First-principles data

Experimentally, ZrN (Fm-3m) has a bulk modulus of 248 GPa.
Q: What does DFT (PBEsol) give for rocksalt ZrN?
A: The bulk modulus B is 271 GPa.

As measured, RbBH4 (Fm-3m) has a bulk modulus of 14.5 GPa.
Task: estimate the r²SCAN+D4 result for cubic RbBH4 (F-43m).
Answer: bulk modulus B 15 GPa

Q: What does r²SCANh, Reuss's bound, as under hydrostatic pressure give for BaV2O6·H2O (P212121)?
A: The bulk modulus B is 31 GPa.

In the lab, KBr (Fm-3m) shows a bulk modulus of 14.64 GPa (rocksalt, 298 K, isothermal, from compiled elastic constants).
Task: estimate the vdW-DF2 result for NaCl-type KBr.
Answer: bulk modulus B 16 GPa

Task: estimate the r²SCAN+rVV10 result for KPb2Cl5 (P21/c) (remark: it relaxed far from the starting structure).
Answer: bulk modulus B 29 GPa

Task: estimate the DFT (PBE) result for Cu3SbSe4 (I-42m).
Answer: bulk modulus B 58 GPa

Experiment gives CuAlS2 (I-42d) a bulk modulus of 99 GPa (300 K, X-ray diffraction under pressure).
Q: What does PBE+D3 give for chalcopyrite CuAlS2 (I-42d)?
A: The bulk modulus B is 89 GPa.

Task: estimate the optB86b-vdW result for L12 Ni3Si.
Answer: bulk modulus B 221 GPa

Measurements on SnO2 (P42/mnm) find a bulk modulus of 211.73 GPa (rutile, 298 K, isothermal, Hill average from single-crystal constants, ultrasonic pulse).
Task: estimate the PBEsol, Reuss's bound at 300 K, on the crystal relaxed again in that result for cassiterite (SnO2).
Answer: bulk modulus B 180 GPa

Experimentally, Be (P63/mmc) has a bulk modulus of 110 GPa (hcp, 298 K, annealed).
Q: What does OFR2 give for Be (P6_3/mmc)?
A: The bulk modulus B is 120 GPa.

In experiments on Bi (R-3m), the bulk modulus is 30 GPa.
Q: What does revPBE give for rhombohedral Bi (R-3m)?
A: The bulk modulus B is 23 GPa.

Measurements on Gd3Ga5O12 (Ia-3d) find a bulk modulus of 172 GPa (garnet, single crystal, 298 K, from single-crystal stiffnesses).
Task: estimate the revPBE+D3 result for Gd3Ga5O12 garnet.
Answer: bulk modulus B 156 GPa

Experiment gives Y3Al5O12 (Ia-3d) a bulk modulus of 180 GPa.
Task: estimate the DFT (PBEsol) result for yttrium aluminum garnet (Y3Al5O12).
Answer: bulk modulus B 181 GPa

When Mo2N (phase not stated) is measured, the bulk modulus is 301 GPa.
Q: What does PBE0 give for Mo2N (I4_1/amd)?
A: The bulk modulus B is 342 GPa.

When FeOCl (Pmmn) is measured, the bulk modulus is 45 GPa (FeOCl type, 6 K, XRD equation of state).
Task: estimate the vdW-DF3-opt2, under hydrostatic pressure result for FeOCl (Pmmn).
Answer: bulk modulus B 30 GPa

In experiments on FeSO4·H2O (C2/c), the bulk modulus is 45 GPa (high-pressure diffraction).
Q: What does B3LYP, Reuss's bound, as under hydrostatic pressure give for kieserite-type FeSO4·H2O?
A: The bulk modulus B is 42 GPa.

Experiment gives Sr (Fm-3m) a bulk modulus of 11.61 GPa (fcc, 298 K, annealed).
Task: estimate the HSE06+D3 result for Sr (Fm-3m).
Answer: bulk modulus B 12 GPa

Measurements on LiBr (Fm-3m) find a bulk modulus of 24.3 GPa (isothermal, static compression).
Task: estimate the DFT (PBE) result for rocksalt LiBr.
Answer: bulk modulus B 26 GPa

In the lab, TbB4 (P4/mbm) shows a bulk modulus of 176.1 GPa (powder, 295 K, diamond-cell XRD to 10 GPa).
Q: What does HSE06+D3 give for TbB4 (P4/mbm)?
A: The bulk modulus B is 197 GPa.

Task: estimate the B3LYP result for TiP-type MoC.
Answer: bulk modulus B 342 GPa

In experiments on LiCoO2 (R-3m), the bulk modulus is 141 GPa (layered rhombohedral (O3), powder, 300 K, high-pressure synchrotron XRD).
Task: estimate the revPBE+D3 result for layered LiCoO2.
Answer: bulk modulus B 158 GPa

In the lab, CuWO4 (P-1) shows a bulk modulus of 139 GPa (triclinic cuproscheelite, high-pressure powder x-ray diffraction).
Task: estimate the revPBE+D3, Reuss's bound, as under hydrostatic pressure result for triclinic CuWO4 (P-1).
Answer: bulk modulus B 78 GPa

In experiments on YS (Fm-3m), the bulk modulus is 96.95 GPa.
Task: estimate the r2SCAN meta-GGA result for B1 YS.
Answer: bulk modulus B 100 GPa

In the lab, ZrMo2 (Fd-3m) shows a bulk modulus of 200.4 GPa (C15, sample with 5% Mo second phase, 0.7% porosity, ultrasonic velocities).
Q: What does revPBE+D3 give for C15 ZrMo2 (Fd-3m)?
A: The bulk modulus B is 204 GPa.